trigonal Cd₂HgZnSe₄ (P3m1) was studied in Stillinger-Weber (force field) (remark: without LO-TO splitting), where its highest Γ-point phonon frequency equals 312 cm⁻¹.

Cs2ZnF5 (P4/mmm) (+2% biaxial strain in the (001) plane) was studied in r2SCAN (remark: without LO-TO splitting), where its highest Γ-point phonon frequency equals 460 cm⁻¹.

Within r2SCAN, triclinic MgZnCdO₃ (P1) (remark: without LO-TO splitting) is found to have a highest Γ-point phonon frequency of 551 cm⁻¹.

hexagonal indium(III) phosphide (P6₃/mmc) (external pressure of 2 GPa) was studied in PET-OMat-S (machine-learned potential) (remark: without LO-TO splitting), where its highest Γ-point phonon frequency equals 252 cm⁻¹. In experiments on InP (zincblende, F-43m) at ambient pressure, the highest zone-centre phonon is 308.2 cm⁻¹ (4.2 K, quoted from earlier work).

Within r2SCAN, trigonal Ga₂PAs (P3m1) (+2.25% [112̄0]/[11̄00] shear strain) (remark: without LO-TO splitting) is found to have a highest Γ-point phonon frequency of 380 cm⁻¹.

Within r²SCAN+D3(BJ), orthorhombic Cs₃H₂F (Immm) (remark: without LO-TO splitting) is found to have a highest Γ-point phonon frequency of 629 cm⁻¹.

Within SevenNet-0 (machine-learned potential), trigonal WCrSi₂C₄ (P3m1) (constrained to the WMoSi₂C₄ lattice) (remark: without LO-TO splitting) is found to have a highest Γ-point phonon frequency of 775 cm⁻¹.

Within PET-MAD-S 1.6 (machine-learned potential), cubic Au₃SbSe₄ (P4̄3m) (remark: without LO-TO splitting) is found to have a highest Γ-point phonon frequency of 144 cm⁻¹.

orthorhombic YGe₃ (Cmcm) was studied in rev-vdW-DF2 (remark: without LO-TO splitting), where its highest Γ-point phonon frequency equals 236 cm⁻¹.

orthorhombic Fe₃CuNi₂Ge₂ (Fmmm) was studied in PET-OMat-S (machine-learned potential) (remark: without LO-TO splitting), where its highest Γ-point phonon frequency equals 286 cm⁻¹.

Within PBEsol, orthorhombic sodium fluoborate (external pressure of 1.5 GPa) (remark: without LO-TO splitting) is found to have a highest Γ-point phonon frequency of 1096 cm⁻¹.

Within r2SCAN, rhombohedral Ga₄PAsSb₂ (R3m) (external pressure of 4.5 GPa) (remark: without LO-TO splitting) is found to have a highest Γ-point phonon frequency of 377 cm⁻¹.

Within HSE06, tetragonal TiCoPtGa (I4̄m2) (external pressure of 4 GPa) (remark: without LO-TO splitting) is found to have a highest Γ-point phonon frequency of 298 cm⁻¹.

Ca2Ta2O7 (Fd-3m) (at 2.5 GPa) was studied in GAM (remark: without LO-TO splitting), where its highest Γ-point phonon frequency equals 869 cm⁻¹.

Within PET-OMAD-S (machine-learned potential), tetragonal In₃GaAs₄ (P4̄m2) (+1.5% (110) biaxial strain, out-of-plane dimension fixed) (remark: without LO-TO splitting) is found to have a highest Γ-point phonon frequency of 230 cm⁻¹.

Mn (R-3m) (-1% biaxial strain in the (0001) plane) was studied in MEAM (force field) (remark: without LO-TO splitting), where its highest Γ-point phonon frequency equals 212 cm⁻¹.

Within PET-OMat-S (machine-learned potential), Ga2NSb (Pmc21) (+2.4% uniaxial strain along [100], other dimensions held) (remark: without LO-TO splitting) is found to have a highest Γ-point phonon frequency of 494 cm⁻¹.

C40 CrSi2 (P6222) (-3% biaxial strain in the (0001) plane, other dimensions held) was studied in BLYP (remark: without LO-TO splitting), where its highest Γ-point phonon frequency equals 459 cm⁻¹. Experimentally, unstrained CrSi2 (P6422) has a highest zone-centre phonon of 456 cm⁻¹ (single crystal, 295 K, circularly polarised Raman).

Within PET-MAD-S 1.6 (machine-learned potential), A15 V3Au (Pm-3n) (remark: without LO-TO splitting) is found to have a highest Γ-point phonon frequency of 250 cm⁻¹.

Within r2SCAN, rock-salt magnesium selenide (Fm3̄m) (remark: without LO-TO splitting) is found to have a highest Γ-point phonon frequency of 184 cm⁻¹.

Within r2SCAN, orthorhombic NbPd (Pmma) (remark: without LO-TO splitting) is found to have a highest Γ-point phonon frequency of 213 cm⁻¹.

beta-carborundum was studied in PBEsol (remark: without LO-TO splitting), where its highest Γ-point phonon frequency equals 786 cm⁻¹. Measurements on it find a highest zone-centre phonon of 797.5 cm⁻¹ (3C (zinc blende), 292 K, FTIR reflectance).

tetragonal Sc₂AlGa (P4/mmm) was studied in PBEsol (remark: without LO-TO splitting), where its highest Γ-point phonon frequency equals 334 cm⁻¹.

Within r²SCAN+D3(BJ)-ATM, rhombohedral Ba₂BiNbO₆ (R3̄) (biaxial ε_∥ = +1%, (0001) plane) (remark: without LO-TO splitting) is found to have a highest Γ-point phonon frequency of 746 cm⁻¹.